crystal & space group & case & theory & remark & result & measured \\
\hline
Nb$_{3}$Au & Pm-3n & neutral Nb monovacancy, 32-atom cell, Au-rich & GGA-PBEsol & - & formation enthalpy 1.96 eV & - \\
KBiS$_{2}$ (10-10) surface & P-3m1 & 7.0 Å film & r²SCAN & - & calculated minimum vertical band gap 2.216 eV & bulk KBiS2 (alloy, Fm-3m): band gap 1.23 eV (diffuse reflectance) \\
Ag$_{2}$Cd$_{4}$Tl$_{2}$S$_{7}$Cl & Cm & close pair & LDA & doubtful: it includes the strain energy of another functional's geometry & pair binding energy (negative = bound) -0.568 eV & - \\
Zn3SeTe2 & P63mc & (10-10) surface, 7.2 Å film & HSE12 & - & conduction band minimum below the vacuum level 3.23 eV & - \\